Within DFT-HSE06, titanium sesquioxide (Ti$_{2}$O$_{3}$) (No. 12) is found to have a sizes of the largest moments within atomic spheres (Ti) of 0.66 μB.
Within DFT-HSE06, ZnCrAs2O7 (P21/c) is found to have a sizes of the largest moments within atomic spheres (Cr) of 3.10 μB.
NiNp$_{2}$O$_{9}$Rb$_{3}$ (No. 164) was studied in DFT-HSE06, where its sizes of the largest moments within atomic spheres (Ni) equals 1.74 μB and its sizes of the largest moments within atomic spheres (Np) equals 1.07 μB.
Within DFT-HSE06, Li$_{2}$Mn$_{3}$O$_{8}$Sb (No. 12) is found to have a sizes of the largest moments within atomic spheres (Mn) of 3.37 μB and a sizes of the largest moments within atomic spheres (O) of 0.11 μB.
Within DFT-HSE06, CoN$_{4}$Zr$_{6}$ (No. 63) is found to have a sizes of the largest moments within atomic spheres (Co) of 1.59 μB.
Within DFT-HSE06, Cs$_{2}$F$_{6}$TlW (No. 225) is found to have a sizes of the largest moments within atomic spheres (W) of 1.49 μB.
O$_{6}$SnV$_{2}$ (No. 12) was studied in DFT-HSE06, where its sizes of the largest moments within atomic spheres (V) equals 0.75 μB.
Within DFT-HSE06, BaW(PO4)2 (C2/m) is found to have a sizes of the largest moments within atomic spheres (W) of 0.91 μB.
Within DFT-HSE06, Fe$_{21}$O$_{23}$ (No. 1) is found to have a sizes of the largest moments within atomic spheres (Fe) of 3.98 μB and a sizes of the largest moments within atomic spheres (O) of 0.19 μB.
Within DFT-HSE06, F$_{8}$Mn$_{2}$Pb (No. 121) is found to have a sizes of the largest moments within atomic spheres (Mn) of 3.28 μB.
Within DFT-HSE06, As$_{3}$O$_{14}$Sr$_{5}$ (No. 176) is found to have a sizes of the largest moments within atomic spheres (O) of 0.34 μB.
Within DFT-HSE06, OSb$_{3}$Sr$_{5}$ (No. 140) is found to have a sizes of the largest moments within atomic spheres (Sb) of 0.21 μB.
MgNi$_{2}$O$_{4}$ (No. 59) was studied in DFT-HSE06, where its sizes of the largest moments within atomic spheres (Ni) equals 0.94 μB and its sizes of the largest moments within atomic spheres (O) equals 0.29 μB.
As measured, Mn2O3 (Pbca) has an ordered moment of 3.5 μB (for Mn, 2 K, neutron powder diffraction). Within DFT-HSE06, manganese sesquioxide (Mn$_{2}$O$_{3}$) (No. 2) is found to have a sizes of the largest moments within atomic spheres (Mn) of 3.40 μB and a sizes of the largest moments within atomic spheres (O) of 0.10 μB.
Within DFT-HSE06, Cl$_{8}$MnSnSr$_{2}$ (No. 10) is found to have a sizes of the largest moments within atomic spheres (Mn) of 4.53 μB.
Within DFT-HSE06, CaMnB2O5 (P21/c) is found to have a sizes of the largest moments within atomic spheres (Mn) of 4.26 μB.
Within DFT-HSE06, CrO$_{6}$Sr$_{2}$U (No. 14) is found to have a sizes of the largest moments within atomic spheres (Cr) of 2.47 μB and a sizes of the largest moments within atomic spheres (U) of 0.86 μB.
Within DFT-HSE06, AlO$_{9}$Sr$_{3}$V$_{2}$ (No. 164) is found to have a sizes of the largest moments within atomic spheres (V) of 0.72 μB.
Within DFT-HSE06, Ag$_{3}$F$_{6}$Ni (No. 14) is found to have a sizes of the largest moments within atomic spheres (Ni) of 1.71 μB and a sizes of the largest moments within atomic spheres (Ag) of 0.59 μB.
Sr2RhZrO6 (C2/m) was studied in DFT-HSE06, where its sizes of the largest moments within atomic spheres (Rh) equals 0.59 μB.
K3Tl3NiF8 (R-3m) was studied in DFT-HSE06, where its sizes of the largest moments within atomic spheres (Ni) equals 1.77 μB.
Within DFT-HSE06, IrSe$_{4}$W (No. 8) is found to have a sizes of the largest moments within atomic spheres (W) of 0.52 μB.
Within DFT-HSE06, F$_{8}$Rb$_{3}$U (No. 139) is found to have a sizes of the largest moments within atomic spheres (U) of 0.88 μB.
Within DFT-HSE06, Cl$_{6}$CsTl$_{2}$V (No. 148) is found to have a sizes of the largest moments within atomic spheres (V) of 1.76 μB.